First-principles data

We ran r2SCAN meta-GGA on SrY3HfN5 (P4/nmm) and found that its formation energy is -1.66 eV/atom.

We ran HSE06+D3 on HgCd4Te5 (R3m, #160) and found that its formation energy is -0.41 eV/atom.

We ran r2SCAN+rVV10 on SiTeS4 (P-1, #2) and found that its formation energy is -0.28 eV/atom.

We ran r2SCAN+rVV10 on Y2MoO7 (P2_1/c, #14) and found that its formation energy is -2.85 eV/atom.

We ran r2SCAN meta-GGA on SrSn2Se5 (P2_1/m, #11) and found that its formation energy is -0.87 eV/atom.

When BiCuInSe4 (P-3m1, #164) is calculated with r2SCAN+rVV10, the formation energy is -0.40 eV/atom.

We ran r2SCAN+U on orthorhombic LiMnO2 and found that its formation energy is -2.17 eV/atom. In the lab, it shows a formation enthalpy of -839.4 kJ/mol (powder, 300 K).

When Cd8Te7Se (F-43m, #216) is calculated with r2SCAN+rVV10, the formation energy is -0.54 eV/atom.

When ZnGaSnSb3 (C222_1, #20) is calculated with r2SCAN+rVV10, the formation energy is -0.12 eV/atom.

We ran r2SCAN meta-GGA on LaVAl2 (R-3m, #166) and found that its formation energy is -0.36 eV/atom.

When PmScSiO5 (C2/c, #15) is calculated with r2SCAN+rVV10, the formation energy is -3.61 eV/atom.

When CaCr2Se4 (Fd-3m, #227) is calculated with r2SCAN+rVV10, the formation energy is -1.12 eV/atom.

When SmBe2ScS5 (Cm, #8) is calculated with r2SCAN+rVV10, the formation energy is -1.74 eV/atom.

We ran r2SCAN meta-GGA on VMnIn2 (P4mm, #99) and found that its formation energy is 0.01 eV/atom.

We ran r2SCAN+rVV10 on CuGa2RhS5 (Pm, #6) and found that its formation energy is -0.72 eV/atom.

When RuB3 (I4/mmm) is calculated with r2SCAN meta-GGA, the formation energy is 0.08 eV/atom.

When La5Ni2As (Pna2_1, #33) is calculated with r2SCAN meta-GGA, the formation energy is -0.57 eV/atom.

We ran r2SCAN+rVV10 on CuZrNbO5 (P2_1/c, #14) (ISPIN = 1) and found that its formation energy is -2.75 eV/atom.

We ran r2SCAN+rVV10 on MnFeSnSe3 (Pm, #6) and found that its formation energy is -0.52 eV/atom.

We ran r2SCAN meta-GGA on WSi (Pm-3m, #221) and found that its formation energy is 0.21 eV/atom.

We ran r2SCAN+U on NaBa2Fe3O7 (P-42_1m, #113) and found that its formation energy is -2.15 eV/atom.

When La3RhS6 (Pmc2_1, #26) (ISPIN = 1) is calculated with r2SCAN+rVV10, the formation energy is -2.05 eV/atom.

When MnGeTeO6 (Pna21) is calculated with r2SCAN+U+rVV10, the formation energy is -1.50 eV/atom.

When Li8Ti5Mn3Co8Ge8 (I-43m, #217) is calculated with r2SCAN meta-GGA, the formation energy is -0.37 eV/atom.

We ran r2SCAN meta-GGA on LaAu2InO4 (P-1) (no spin) and found that its formation energy is -1.75 eV/atom.

When In3AsS6 (C2, #5) is calculated with r2SCAN+rVV10, the formation energy is -0.60 eV/atom.

When Mn5OsIrGa (Pmm2) is calculated with r2SCAN meta-GGA, the formation energy is -0.29 eV/atom.

We ran r2SCAN meta-GGA on Pd3C2 (P31m, #157) and found that its formation energy is 0.18 eV/atom.

We ran r2SCAN+rVV10 on AgI (F-43m) and found that its formation energy is -0.25 eV/atom. As measured, it has a formation enthalpy of -14.91 kcal/mol (zinc blende (γ)).

When YMoO3 (Pnma, #62) is calculated with r2SCAN+U, the formation energy is -2.96 eV/atom.

We ran r2SCAN+U on NiV2O5 (P-1, #2) and found that its formation energy is -2.15 eV/atom.

When BiScTe3 (C2/m) is calculated with r2SCAN+rVV10, the formation energy is -0.81 eV/atom.